Relaxed structures from a DFT study of Sr on Si's site in ZrSiO4 (I41/amd)

They can include metastable forms and reference structures, such as a clean host or a free molecule. Learned potentials proposed many of the starting structures, and made any amorphous part.

A periodic cell (O64Si15SrZr16, charge -2), relaxed in r2SCAN with forces of up to 0.11 eV/Å left:
96
Lattice="6.6226 -6.6226 5.988 6.6226 6.6226 5.988 -6.6226 -6.6226 5.988" pbc="T T T"
O -1.203 -1.615 2.65
O 1.252 -1.614 2.731
Si -0.011 -1.653 3.743
O 1.468 1.071 3.841
Zr 3.367 1.578 3.934
O 3.492 -0.514 4.135
O 3.335 -2.925 4.211
O -0.012 -2.917 4.779
O -0.177 -0.539 4.911
Zr 0.002 -4.976 5.235
Si 3.3 -1.672 5.234
O 4.433 -5.139 5.556
O -2.097 -4.954 5.68
O 2.057 -4.979 5.694
O -4.558 -4.883 5.727
O 4.593 1.628 5.74
O 2.15 1.833 5.887
O 2.045 -1.637 6.254
O 4.454 -1.486 6.338
Zr 6.544 -1.622 6.554
Si 3.322 -4.979 6.728
O 6.046 -3.512 6.658
Zr -0.029 -1.694 6.726
Zr 6.628 5.127 6.697
Si -3.3 -4.995 6.755
Si 3.399 1.698 6.846
O 6.627 -6.183 6.927
O -0.009 -6.19 7.136
O -0.012 -3.768 7.145
O 6.64 0.458 7.16
O 6.64 2.91 7.179
O 3.358 -3.719 7.741
O -3.302 -6.237 7.778
O 3.365 -6.174 7.819
O -3.413 -3.81 7.876
O 3.332 0.459 7.886
O 3.468 2.912 7.906
Zr -3.303 -8.291 8.231
Zr 3.351 -8.243 8.23
Si 0.036 -4.982 8.235
Sr 7.298 -4.355 8.21
Zr 3.302 -1.651 8.229
Si 6.615 1.681 8.224
O -1.193 -8.25 8.57
O 1.261 -8.144 8.566
O 7.783 -1.798 8.584
O -1.244 -1.718 8.636
O 1.212 -1.711 8.613
O 5.353 -1.629 8.686
O -1.186 -4.97 9.302
O 1.265 -4.953 9.28
O 5.407 1.63 9.323
O 7.829 1.648 9.314
O 5.432 -4.946 9.522
Si 0.04 -8.201 9.618
Si -0.005 -1.689 9.685
Si 6.598 -1.662 9.704
Zr 9.901 1.623 9.73
Zr 3.496 -4.963 9.755
Zr 3.298 1.672 9.77
O 3.297 -2.866 10.136
O 9.858 -0.488 10.11
O 3.308 -9.486 10.159
O 3.325 -7.06 10.18
O 9.925 -2.902 10.154
O 3.264 -0.42 10.193
O 0.14 -9.456 10.575
O -0.014 -7.01 10.727
O -0.007 -0.431 10.667
O 0.005 -2.874 10.783
O 6.701 -2.904 10.75
O 6.658 -0.449 10.773
Zr -0.098 -11.565 11.188
Si 3.292 -8.284 11.235
Zr 0.068 -4.915 11.224
Si 3.303 -1.667 11.223
Si 9.93 -1.679 11.214
Zr 6.659 -5.062 11.257
O 2.105 -4.958 11.662
O 4.545 -4.994 11.774
O 4.482 -8.35 12.339
O 2.067 -8.296 12.292
O 2.106 -1.687 12.312
O 4.55 -1.689 12.254
O 8.733 -1.665 12.295
O 11.156 -1.65 12.264
Zr 6.645 -1.674 12.678
Si 3.289 -4.978 12.759
O 6.644 -6.219 13.188
O 6.628 -3.732 13.167
O 3.247 -6.216 13.81
O 3.276 -3.761 13.831
Zr 3.294 -8.301 14.219
Si 6.635 -4.963 14.218
O 5.376 -4.971 15.244
O 7.863 -4.96 15.275

A periodic cell (O64Si15SrZr16), relaxed in r2SCAN with forces of up to 0.38 eV/Å left:
96
Lattice="6.6226 -6.6226 5.988 6.6226 6.6226 5.988 -6.6226 -6.6226 5.988" pbc="T T T"
O -1.233 -1.622 2.7
O 1.22 -1.595 2.685
Si 0 -1.646 3.743
Zr 3.239 1.622 3.834
O 3.34 -2.89 4.194
O 3.377 -0.464 4.202
O 0.017 -2.893 4.801
O 0.006 -0.511 4.885
Zr 0.007 -4.961 5.29
Si 3.368 -1.675 5.264
O -4.527 -5.073 5.63
O 4.558 -4.982 5.65
O -2.094 -4.964 5.711
O 2.112 -4.966 5.706
O 4.577 1.652 5.718
O 2.123 1.655 5.818
O 2.149 -1.694 6.335
O 4.595 -1.626 6.341
Zr 0.015 -1.704 6.699
Zr 6.62 5.097 6.722
Si -3.346 -5.005 6.751
Si 3.355 -4.998 6.755
Zr 6.637 -1.27 6.841
Si 3.372 1.652 6.81
O 6.611 -6.165 6.888
O 0.017 -6.226 7.171
O 0.011 -3.791 7.157
O 6.615 0.63 7.222
O 6.631 3.007 7.207
O -3.305 -6.211 7.826
O 3.315 -6.219 7.812
O -3.5 -3.755 7.784
O 3.491 -3.767 7.81
O 3.408 0.413 7.864
O 3.379 2.871 7.884
Sr 6.593 -4.18 8.066
Zr -3.344 -8.27 8.248
Si 0.006 -5.007 8.245
Zr 3.327 -8.279 8.26
Zr 3.301 -1.679 8.25
Si 6.623 1.851 8.307
O -1.235 -8.22 8.623
O -1.22 -1.772 8.608
O 1.239 -1.775 8.609
O 1.217 -8.303 8.688
O 5.446 -1.703 8.655
O 7.807 -1.712 8.654
O -1.216 -4.986 9.306
O 1.225 -4.988 9.309
O 5.41 1.72 9.366
O 7.84 1.71 9.361
O 5.309 -5.122 9.58
O 7.934 -5.109 9.568
Si 0.009 -1.805 9.644
Si -0.034 -8.212 9.677
Zr 3.38 -5.006 9.829
Si 6.627 -1.637 9.785
Zr 3.324 1.645 9.768
Zr 9.927 1.65 9.764
O 3.234 -9.521 10.224
O 3.275 -7.094 10.175
O 3.304 -2.887 10.161
O 9.942 -2.881 10.159
O 3.337 -0.464 10.155
O 9.912 -0.457 10.177
O -0.403 -9.648 10.5
O 0.016 -0.571 10.655
O 0.025 -7.109 10.843
O 0.004 -2.931 10.783
O 6.622 -2.89 10.786
O 6.629 -0.417 10.812
Zr -0.005 -11.864 11.05
Zr 6.63 -5.053 11.217
Zr 0.002 -4.896 11.2
Si 3.314 -1.676 11.237
Si 9.928 -1.679 11.247
Si 3.282 -8.281 11.266
O 2.051 -4.975 11.708
O 0.198 -9.813 11.835
O 4.508 -5.002 11.81
O 4.515 -8.318 12.318
O 2.092 -1.659 12.298
O 4.537 -1.685 12.299
O 8.706 -1.695 12.318
O 11.153 -1.666 12.303
O 2.088 -8.145 12.364
Zr 6.619 -1.698 12.727
Si 3.256 -4.979 12.799
O 6.662 -6.265 13.144
O 6.599 -3.76 13.173
O 3.21 -6.201 13.869
O 3.258 -3.749 13.858
Zr 3.339 -8.294 14.242
Si 6.619 -5.025 14.17
O 5.372 -5.141 15.206
O 7.85 -5.021 15.238

A periodic cell (O64Si15SrZr16, charge +2), relaxed in r2SCAN with forces of up to 0.28 eV/Å left:
96
Lattice="6.6226 -6.6226 5.988 6.6226 6.6226 5.988 -6.6226 -6.6226 5.988" pbc="T T T"
O -1.199 -1.573 2.608
O 1.208 -1.604 2.654
Si -0.015 -1.63 3.736
O 1.421 1.177 3.679
Zr 3.418 1.51 3.905
O 3.303 -2.963 4.176
O 3.426 -0.549 4.175
O -0.011 -2.892 4.763
O -0.14 -0.486 4.87
Zr 0.007 -4.955 5.247
Si 3.292 -1.743 5.245
O 4.449 -5.22 5.519
O -2.155 -5.001 5.621
O 2.055 -5.007 5.642
O 4.631 1.614 5.726
O 2.194 1.685 5.826
O -4.725 -4.988 5.951
O 2.058 -1.681 6.297
O 4.495 -1.642 6.326
Si 3.301 -5.037 6.686
Zr -0.021 -1.658 6.738
Zr 6.526 -1.469 6.672
Si -3.287 -5.045 6.766
O 5.903 -3.862 6.848
Si 3.434 1.644 6.824
Zr 6.629 4.83 6.761
O -0.032 -3.742 7.148
O 6.651 0.486 7.121
O -0.012 -6.19 7.162
O 6.653 2.87 7.162
O 3.285 -3.78 7.73
O -3.224 -6.258 7.825
O 3.264 -6.219 7.81
O 5.65 -5.132 7.759
O -3.224 -3.802 7.837
O 3.387 0.414 7.872
O 3.457 2.87 7.872
Zr -3.286 -8.325 8.224
Zr 3.298 -8.293 8.239
Si 0.004 -4.963 8.216
Sr 7.692 -3.887 8.208
Zr 3.279 -1.693 8.234
Si 6.642 1.658 8.243
O -1.202 -8.311 8.63
O 5.4 -1.621 8.631
O 7.809 -1.539 8.608
O 1.227 -8.282 8.655
O -1.202 -1.592 8.71
O 1.218 -1.608 8.685
O 5.403 -4.808 9.096
O -1.166 -4.968 9.333
O 1.234 -4.939 9.28
O 5.428 1.629 9.304
O 7.859 1.628 9.287
Si 0.002 -8.261 9.706
Zr 3.276 -4.987 9.687
Si 6.601 -1.592 9.725
Zr 3.353 1.631 9.727
Zr 9.914 1.592 9.675
Si 0.022 -1.601 9.778
O 3.296 -2.885 10.114
O 9.87 -2.931 10.133
O 9.886 -0.502 10.105
O 3.292 -9.537 10.178
O 3.287 -7.09 10.174
O 3.267 -0.437 10.193
O 6.723 -2.929 10.642
O -0.017 -9.454 10.816
O 0.001 -7.027 10.77
O 0.022 -2.858 10.808
O 6.597 -0.434 10.832
O 0.02 -0.421 10.936
Zr -0.096 -11.544 11.045
Si 3.275 -8.318 11.245
Zr 6.794 -5.05 11.227
Zr 0.069 -4.933 11.181
Si 3.304 -1.689 11.224
Si 9.918 -1.707 11.209
O 4.597 -4.967 11.525
O 2.137 -4.97 11.625
O 2.042 -8.377 12.323
O 4.5 -8.319 12.325
O 2.089 -1.693 12.313
O 4.549 -1.721 12.262
O 8.721 -1.684 12.307
O 11.165 -1.686 12.262
Si 3.408 -4.972 12.649
Zr 6.628 -1.663 12.714
O 6.69 -6.195 13.143
O 6.683 -3.735 13.102
O 3.378 -6.202 13.726
O 3.364 -3.776 13.752
Zr 3.393 -8.246 14.222
Si 6.684 -4.947 14.163
O 5.435 -4.954 15.214
O 7.868 -4.931 15.292

A periodic cell (O64Si15SrZr16, charge +2, atomic moments summing to 1.7 μB), relaxed in r2SCAN with forces of up to 0.13 eV/Å left:
96
Lattice="6.6226 -6.6226 5.988 6.6226 6.6226 5.988 -6.6226 -6.6226 5.988" pbc="T T T"
O -1.224 -1.635 2.629
O 1.214 -1.575 2.685
Zr 3.701 1.599 3.63
Si -0.03 -1.628 3.732
O 3.43 -0.459 4.105
O 3.328 -2.894 4.177
O 1.767 1.451 4.557
O -0.031 -2.881 4.777
O -0.088 -0.461 4.858
Zr -0.001 -4.965 5.218
Si 3.319 -1.644 5.212
O 4.49 -5.114 5.605
O -2.113 -5.002 5.646
O 4.498 1.613 5.621
O -4.623 -4.983 5.736
O 2.087 -4.974 5.673
O 2.078 -1.623 6.258
O 4.512 -1.553 6.298
Si -3.32 -4.999 6.689
Si 3.331 -4.994 6.729
O 6.296 -3.537 6.652
Zr -0.01 -1.68 6.702
Zr 6.578 -1.493 6.703
Zr 6.599 4.939 6.699
Si 3.367 1.674 6.766
O 6.634 -6.177 7.046
O 0.072 -6.199 7.119
O 0.055 -3.762 7.114
O 6.613 0.503 7.172
O 6.599 2.9 7.161
O -3.392 -6.169 7.825
O 3.347 -6.202 7.805
O -3.35 -3.796 7.807
O 3.398 -3.745 7.758
O 3.277 0.436 7.78
O 3.354 2.882 7.818
Zr -3.323 -8.324 8.227
Zr 3.31 -8.259 8.227
Si 0.208 -4.978 8.165
Zr 3.293 -1.677 8.204
Si 6.585 1.709 8.254
Sr 7.414 -4.411 8.41
O 1.217 -8.259 8.628
O -1.227 -8.211 8.615
O 7.794 -1.831 8.628
O -1.232 -1.713 8.636
O 1.216 -1.704 8.614
O 5.389 -1.626 8.633
O -1.008 -4.986 9.254
O 1.361 -4.96 9.273
O 5.358 1.659 9.299
O 7.8 1.675 9.324
O 5.466 -5.01 9.493
Si -0.01 -8.242 9.68
Zr 3.456 -4.98 9.725
Si 0.004 -1.7 9.687
Si 6.583 -1.664 9.73
Zr 3.277 1.646 9.711
Zr 9.881 1.622 9.762
O 9.962 -2.955 10.126
O 3.325 -2.88 10.142
O 9.869 -0.509 10.122
O 3.269 -0.432 10.14
O 3.279 -9.524 10.163
O 3.304 -7.075 10.16
O 0.011 -9.548 10.652
O -0.003 -7.045 10.782
O -0.009 -2.912 10.771
O 6.608 -2.918 10.767
O 0.012 -0.484 10.751
O 6.629 -0.445 10.779
Zr -0.089 -11.649 11.122
Si 3.28 -8.296 11.225
Zr 0.082 -4.942 11.218
Si 3.293 -1.659 11.209
Si 9.919 -1.723 11.203
Zr 6.361 -5.006 11.364
O 2.033 -4.964 11.673
O 4.405 -4.996 11.76
O 8.56 -4.615 11.883
O 2.054 -8.291 12.297
O 4.491 -8.308 12.316
O 2.072 -1.665 12.291
O 8.708 -1.706 12.285
O 11.15 -1.683 12.261
O 4.511 -1.64 12.289
Zr 6.619 -1.664 12.704
Si 3.181 -4.98 12.793
O 6.575 -6.211 13.177
O 6.466 -3.73 13.204
O 3.186 -6.211 13.833
O 3.221 -3.761 13.842
Zr 3.322 -8.265 14.212
Si 6.57 -4.977 14.228
O 5.339 -5.04 15.275
O 7.815 -4.975 15.262

A periodic cell (O64Si15SrZr16, charge +4, atomic moments summing to 1.6 μB), relaxed in r2SCAN:
96
Lattice="6.6226 -6.6226 5.988 6.6226 6.6226 5.988 -6.6226 -6.6226 5.988" pbc="T T T"
O -1.233 -1.631 2.634
O 1.206 -1.548 2.68
Zr 3.665 1.602 3.632
Si -0.036 -1.618 3.727
O 3.418 -0.447 4.14
O 3.351 -2.895 4.205
O 1.697 1.501 4.436
O -0.015 -2.857 4.789
O -0.139 -0.418 4.815
Zr 0.006 -4.964 5.239
Si 3.33 -1.64 5.239
O 4.507 1.625 5.62
O 4.552 -5.106 5.662
O -4.633 -5.048 5.747
O -2.113 -4.993 5.651
O 2.113 -4.983 5.688
O 6.476 -3.274 6.045
O 2.075 -1.62 6.272
O 4.524 -1.554 6.338
Si -3.318 -5.023 6.696
Zr -0.022 -1.704 6.691
Zr 6.601 4.955 6.71
Si 3.351 -5.004 6.75
Zr 6.571 -1.305 6.847
Si 3.366 1.658 6.751
O 6.58 -6.115 7.037
O 0.058 -6.222 7.14
O 0.048 -3.781 7.114
O 6.597 0.62 7.199
O 6.617 2.965 7.175
O -3.342 -6.189 7.832
O 3.338 -6.202 7.844
O -3.415 -3.807 7.805
O 3.421 -3.763 7.798
O 3.304 0.429 7.78
O 3.318 2.867 7.804
Zr 3.311 -8.28 8.233
Si 0.163 -4.994 8.17
Sr 7.362 -4.233 8.233
Zr 3.268 -1.677 8.213
Zr -3.33 -8.324 8.253
Si 6.598 1.815 8.296
O -1.229 -1.756 8.617
O 1.212 -1.747 8.611
O 5.403 -1.684 8.635
O -1.224 -8.285 8.684
O 1.213 -8.274 8.663
O 7.785 -1.765 8.661
O -1.034 -5 9.266
O 1.312 -4.975 9.29
O 5.369 1.709 9.324
O 5.477 -5.01 9.429
O 7.811 1.703 9.352
Si 0.003 -8.226 9.715
Si -0.004 -1.772 9.668
Zr 3.297 1.641 9.712
Zr 3.303 -4.99 9.756
Si 6.57 -1.664 9.77
Zr 9.888 1.631 9.774
O 9.964 -2.937 10.122
O 3.304 -0.452 10.136
O 9.891 -0.49 10.135
O 3.25 -9.529 10.174
O 3.3 -7.074 10.176
O 3.327 -2.898 10.16
O 0.272 -9.664 10.632
O 6.544 -2.979 10.719
O -0.005 -0.564 10.738
O -0.028 -7.086 10.847
O -0.013 -2.945 10.779
O 6.602 -0.459 10.815
Zr -0.054 -11.816 11.044
Si 3.254 -8.3 11.244
Zr 0.05 -4.92 11.227
Si 3.304 -1.665 11.227
Si 9.914 -1.715 11.21
Zr 6.4 -5.023 11.41
O 2.026 -4.979 11.674
O 4.407 -4.977 11.718
O 8.554 -4.683 11.82
O 2.032 -8.251 12.331
O 4.479 -8.323 12.319
O 4.517 -1.664 12.318
O 8.686 -1.719 12.28
O 11.141 -1.669 12.277
O 2.071 -1.645 12.294
Zr 6.61 -1.672 12.742
Si 3.198 -4.973 12.786
O 6.555 -6.239 13.17
O 6.511 -3.755 13.207
O 3.21 -6.198 13.836
O 3.223 -3.757 13.844
Zr 3.337 -8.255 14.221
Si 6.583 -5.01 14.221
O 7.837 -5.079 15.236
O 5.353 -5.045 15.27

A periodic cell (O64Si15SrZr16, charge -1, atomic moments summing to 0.9 μB), relaxed in r2SCAN with forces of up to 0.30 eV/Å left:
96
Lattice="6.6226 -6.6226 5.988 6.6226 6.6226 5.988 -6.6226 -6.6226 5.988" pbc="T T T"
O -1.208 -1.619 2.657
O 1.246 -1.602 2.717
Si -0.007 -1.645 3.743
O 1.468 1.121 3.795
Zr 3.446 1.606 3.877
O 3.331 -2.901 4.195
O 3.452 -0.48 4.152
O -0.004 -2.904 4.783
O -0.121 -0.517 4.905
Zr 0.007 -4.968 5.234
Si 3.311 -1.663 5.237
O 4.458 -5.093 5.566
O 2.072 -4.977 5.69
O -4.553 -4.897 5.716
O -2.092 -4.95 5.68
O 4.592 1.641 5.72
O 2.132 1.728 5.828
O 2.071 -1.644 6.275
O 4.495 -1.526 6.321
Zr 6.58 -1.537 6.597
Si -3.301 -4.987 6.75
Si 3.331 -4.981 6.73
O 6.091 -3.51 6.684
Zr -0.014 -1.687 6.72
Zr 6.629 5.115 6.702
Si 3.381 1.67 6.815
O 6.624 -6.186 6.916
O 0.012 -6.194 7.14
O 0.01 -3.766 7.137
O 6.645 0.485 7.168
O 6.646 2.92 7.177
O -3.282 -6.213 7.799
O 3.358 -6.182 7.815
O 3.372 -3.73 7.758
O -3.42 -3.799 7.873
O 3.351 0.443 7.869
O 3.414 2.896 7.866
Zr -3.31 -8.287 8.229
Zr 3.346 -8.253 8.232
Si 0.063 -4.978 8.222
Sr 7.24 -4.367 8.218
Zr 3.311 -1.662 8.227
Si 6.619 1.708 8.239
O -1.204 -8.241 8.59
O 1.249 -8.187 8.596
O 7.798 -1.783 8.588
O -1.237 -1.732 8.631
O 1.22 -1.713 8.611
O 5.382 -1.626 8.664
O -1.161 -4.958 9.291
O 1.277 -4.951 9.282
O 5.403 1.654 9.319
O 7.832 1.66 9.323
O 5.419 -4.967 9.543
Si 0.022 -8.216 9.646
Si 0.002 -1.7 9.677
Si 6.61 -1.655 9.709
Zr 9.908 1.636 9.739
Zr 3.473 -4.968 9.759
Zr 3.304 1.67 9.754
O 3.31 -2.864 10.14
O 9.876 -0.483 10.118
O 3.309 -9.492 10.153
O 3.323 -7.061 10.178
O 9.93 -2.905 10.159
O 3.282 -0.421 10.183
O 0.069 -9.465 10.633
O -0.005 -7.006 10.742
O 6.698 -2.904 10.748
O -0.004 -0.443 10.663
O 0.011 -2.875 10.783
O 6.656 -0.445 10.778
Zr -0.065 -11.621 11.169
Si 3.299 -8.287 11.229
Zr 0.077 -4.899 11.223
Si 3.312 -1.662 11.225
Si 9.932 -1.676 11.219
Zr 6.597 -5.04 11.287
O 2.101 -4.959 11.664
O 4.533 -4.984 11.784
O 2.068 -8.291 12.287
O 4.492 -8.341 12.33
O 2.109 -1.669 12.308
O 4.554 -1.684 12.264
O 8.729 -1.667 12.297
O 11.158 -1.652 12.27
Zr 6.644 -1.67 12.693
Si 3.276 -4.972 12.77
O 6.627 -6.222 13.192
O 6.628 -3.739 13.163
O 3.238 -6.211 13.817
O 3.267 -3.754 13.836
Zr 3.31 -8.286 14.216
Si 6.63 -4.968 14.218
O 5.376 -4.977 15.247
O 7.857 -4.965 15.277

A periodic cell (O64Si15SrZr16, charge +1, atomic moments summing to 0.9 μB), relaxed in r2SCAN with forces of up to 0.32 eV/Å left:
96
Lattice="6.6226 -6.6226 5.988 6.6226 6.6226 5.988 -6.6226 -6.6226 5.988" pbc="T T T"
O 1.23 -1.636 2.647
O -1.224 -1.525 2.696
Si 0.028 -1.622 3.729
Zr 3.162 1.652 3.747
O 3.327 -2.884 4.163
O 3.32 -0.436 4.173
O 0.01 -2.874 4.774
O 0.086 -0.451 4.854
Zr -0.013 -4.97 5.206
Si 3.337 -1.662 5.229
O -4.477 -5.063 5.58
O -2.087 -4.974 5.678
O 2.07 -5.001 5.657
O 4.552 -4.931 5.673
O 4.584 1.659 5.686
O 2.217 1.623 5.798
O 2.128 -1.68 6.317
O 4.557 -1.653 6.308
Si -3.342 -4.983 6.726
Si 3.296 -4.982 6.676
O 6.913 -3.53 6.663
Zr 0.004 -1.682 6.683
Zr 6.652 -1.502 6.711
Zr 6.638 5.075 6.68
Si 3.448 1.644 6.816
O 6.651 -6.21 6.926
O -0.081 -6.205 7.118
O -0.062 -3.768 7.106
O 6.629 0.508 7.18
O 6.636 2.924 7.155
O -3.359 -6.191 7.802
O 3.391 -6.155 7.812
O 3.347 -3.792 7.806
O -3.404 -3.736 7.757
O 3.446 0.411 7.851
O 3.4 2.868 7.859
Zr 3.322 -8.314 8.219
Zr -3.328 -8.249 8.224
Si -0.209 -4.982 8.162
Zr 3.307 -1.648 8.22
Si 6.655 1.738 8.243
Sr 5.859 -4.625 8.348
O -1.223 -8.258 8.631
O 1.22 -8.217 8.627
O 5.442 -1.867 8.631
O 1.232 -1.756 8.6
O -1.224 -1.736 8.584
O 7.847 -1.635 8.638
O -1.363 -4.956 9.266
O 1.009 -4.993 9.25
O 5.439 1.688 9.319
O 7.879 1.675 9.297
O 7.797 -4.97 9.543
Zr 2.921 -5.003 9.615
Si -0.004 -1.743 9.648
Si 0 -8.256 9.694
Si 6.649 -1.686 9.73
Zr 9.966 1.661 9.723
Zr 3.353 1.635 9.766
O 3.181 -7.063 10.09
O 3.268 -2.946 10.126
O 9.913 -2.873 10.143
O 3.37 -0.506 10.119
O 9.965 -0.43 10.135
O 3.302 -9.497 10.156
O 4.862 -5.159 10.537
O -0.033 -9.566 10.661
O 0.004 -2.927 10.748
O -0.003 -0.503 10.66
O -0.003 -7.05 10.789
O 6.637 -2.906 10.804
O 6.598 -0.447 10.762
Zr 0.066 -11.717 11.167
Si 3.292 -8.251 11.194
Zr -0.083 -4.924 11.237
Si 3.322 -1.717 11.204
Si 9.94 -1.652 11.209
Zr 6.889 -4.988 11.376
O 2.125 -5.002 11.607
O 4.682 -4.606 11.895
O 4.532 -8.228 12.239
O 2.099 -8.176 12.282
O 2.102 -1.687 12.262
O 4.535 -1.699 12.282
O 11.152 -1.674 12.288
O 8.721 -1.629 12.288
Zr 6.618 -1.665 12.709
Si 3.248 -4.944 12.757
O 6.667 -6.216 13.182
O 6.773 -3.736 13.221
O 3.332 -6.185 13.764
O 3.271 -3.738 13.808
Zr 3.315 -8.296 14.191
Si 6.672 -4.988 14.245
O 7.909 -5.052 15.276
O 5.415 -4.994 15.257

A periodic cell (O64Si15SrZr16, charge +3, atomic moments summing to 0.8 μB), relaxed in r2SCAN with forces of up to 0.28 eV/Å left:
96
Lattice="6.6226 -6.6226 5.988 6.6226 6.6226 5.988 -6.6226 -6.6226 5.988" pbc="T T T"
O -1.233 -1.635 2.65
O 1.216 -1.555 2.696
Zr 3.66 1.608 3.627
Si -0.03 -1.623 3.735
O 3.425 -0.441 4.138
O 3.35 -2.884 4.202
O 1.694 1.503 4.426
O -0.017 -2.869 4.788
O -0.103 -0.445 4.846
Zr 0.002 -4.967 5.24
Si 3.337 -1.633 5.238
O 4.525 -5.071 5.633
O 4.497 1.629 5.62
O -4.594 -5.016 5.689
O -2.098 -4.984 5.665
O 2.1 -4.985 5.69
O 6.477 -3.277 6.054
O 2.086 -1.621 6.275
O 4.528 -1.546 6.339
Si -3.323 -5.012 6.689
Si 3.345 -4.999 6.743
Zr -0.017 -1.705 6.685
Zr 6.604 5.021 6.72
Si 3.357 1.661 6.752
Zr 6.577 -1.308 6.852
O 6.611 -6.145 6.997
O 0.063 -6.231 7.145
O 0.055 -3.786 7.118
O 6.591 0.62 7.199
O 6.616 2.978 7.177
O -3.347 -6.182 7.823
O 3.333 -6.203 7.827
O -3.435 -3.805 7.807
O 3.414 -3.753 7.781
O 3.301 0.429 7.778
O 3.308 2.87 7.805
Zr -3.335 -8.318 8.249
Zr 3.324 -8.268 8.232
Si 0.174 -5.001 8.174
Sr 7.288 -4.305 8.235
Zr 3.274 -1.682 8.218
Si 6.591 1.827 8.291
O -1.232 -1.774 8.608
O 1.214 -1.75 8.601
O 5.41 -1.69 8.643
O -1.224 -8.29 8.686
O 1.217 -8.285 8.662
O 7.787 -1.782 8.659
O -1.033 -5.004 9.265
O 1.325 -4.976 9.289
O 5.36 1.715 9.32
O 7.805 1.71 9.348
O 5.447 -4.982 9.469
Si 0.007 -8.235 9.713
Zr 3.371 -4.988 9.745
Si -0.005 -1.784 9.655
Zr 3.284 1.646 9.722
Si 6.581 -1.668 9.777
Zr 9.887 1.635 9.782
O 9.974 -2.935 10.126
O 9.891 -0.493 10.136
O 3.306 -0.449 10.138
O 3.256 -9.52 10.169
O 3.293 -7.07 10.175
O 3.318 -2.893 10.161
O 0.275 -9.673 10.631
O -0.009 -0.568 10.708
O -0.024 -7.096 10.846
O -0.011 -2.947 10.769
O 6.577 -2.939 10.778
O 6.609 -0.444 10.8
Zr -0.059 -11.842 11.079
Si 3.256 -8.294 11.24
Zr 0.057 -4.914 11.226
Si 3.306 -1.663 11.227
Si 9.921 -1.713 11.214
Zr 6.374 -5.028 11.373
O 2.023 -4.979 11.684
O 4.401 -4.982 11.747
O 8.543 -4.685 11.823
O 4.476 -8.324 12.319
O 2.034 -8.241 12.327
O 2.077 -1.652 12.293
O 4.52 -1.662 12.317
O 8.696 -1.713 12.286
O 11.146 -1.677 12.278
Zr 6.616 -1.685 12.731
Si 3.185 -4.974 12.799
O 6.541 -6.242 13.165
O 6.504 -3.764 13.208
O 3.192 -6.201 13.846
O 3.22 -3.757 13.854
Zr 3.332 -8.26 14.222
Si 6.573 -5.019 14.221
O 7.827 -5.086 15.235
O 5.349 -5.055 15.276

A periodic cell (O64Si15SrZr16, charge -1, atomic moments summing to 0.9 μB), relaxed in r2SCAN with forces of up to 0.17 eV/Å left:
96
Lattice="6.6226 -6.6226 5.988 6.6226 6.6226 5.988 -6.6226 -6.6226 5.988" pbc="T T T"
O -1.236 -1.606 2.719
O 1.222 -1.606 2.673
Si 0.013 -1.646 3.745
Zr 3.191 1.636 3.8
O 3.357 -2.878 4.182
O 3.331 -0.45 4.2
O 0.009 -2.9 4.794
O 0.113 -0.528 4.908
Zr 0.004 -4.96 5.268
Si 3.359 -1.67 5.255
O -4.479 -5.086 5.587
O -2.075 -4.974 5.703
O 4.549 -4.971 5.663
O 2.105 -4.936 5.707
O 4.555 1.656 5.698
O 2.107 1.635 5.81
O 6.914 -3.362 6.334
O 2.155 -1.729 6.347
O 4.589 -1.635 6.313
Si -3.336 -4.991 6.738
Zr 0.025 -1.704 6.713
Zr 6.666 -1.388 6.739
Zr 6.625 5.137 6.718
Si 3.341 -5 6.755
Si 3.362 1.644 6.794
O 6.634 -6.15 6.924
O 0.009 -6.198 7.144
O 0.005 -3.776 7.161
O 6.622 0.576 7.206
O 6.616 2.984 7.193
O -3.335 -6.193 7.82
O 3.29 -6.23 7.795
O 3.521 -3.797 7.849
O -3.422 -3.738 7.765
O 3.411 0.404 7.842
O 3.369 2.864 7.864
Zr -3.334 -8.256 8.244
Zr 3.319 -8.283 8.244
Si -0.016 -4.998 8.241
Sr 6.236 -4.253 8.211
Zr 3.318 -1.677 8.241
Si 6.63 1.801 8.274
O -1.235 -8.153 8.596
O 1.216 -8.216 8.6
O -1.213 -1.728 8.613
O 1.245 -1.747 8.627
O 5.45 -1.707 8.629
O 7.836 -1.688 8.659
O -1.236 -4.979 9.3
O 1.206 -4.985 9.305
O 5.416 1.694 9.346
O 7.841 1.695 9.35
Si -0.013 -8.236 9.646
O 7.884 -5.018 9.556
O 5.222 -5.415 9.711
Si 0.008 -1.741 9.671
Si 6.637 -1.64 9.752
Zr 3.333 1.633 9.752
Zr 9.938 1.658 9.769
Zr 3.311 -5.033 9.872
O 9.96 -2.876 10.145
O 3.363 -0.479 10.137
O 3.261 -9.532 10.202
O 3.203 -7.115 10.158
O 3.324 -2.899 10.159
O 9.927 -0.446 10.177
O -0.131 -9.663 10.373
O 0.012 -0.504 10.678
O 0.022 -7.095 10.803
O -0.001 -2.906 10.779
O 6.561 -2.909 10.75
O 6.63 -0.43 10.802
Zr 0.038 -11.712 11.11
Si 3.299 -8.294 11.246
Zr -0.03 -4.897 11.212
Si 3.32 -1.681 11.229
Si 9.939 -1.676 11.233
Zr 6.62 -5.069 11.259
O 2.042 -4.975 11.713
O 4.497 -4.913 11.851
O 4.543 -8.294 12.285
O 2.122 -8.138 12.34
O 2.096 -1.657 12.284
O 4.531 -1.679 12.3
O 8.702 -1.713 12.276
O 11.15 -1.662 12.307
Zr 6.618 -1.677 12.709
Si 3.24 -4.954 12.818
O 6.631 -6.247 13.155
O 6.621 -3.748 13.179
O 3.229 -6.187 13.87
O 3.217 -3.73 13.876
Zr 3.332 -8.289 14.225
Si 6.623 -5.007 14.194
O 5.377 -5.089 15.229
O 7.877 -5.068 15.221
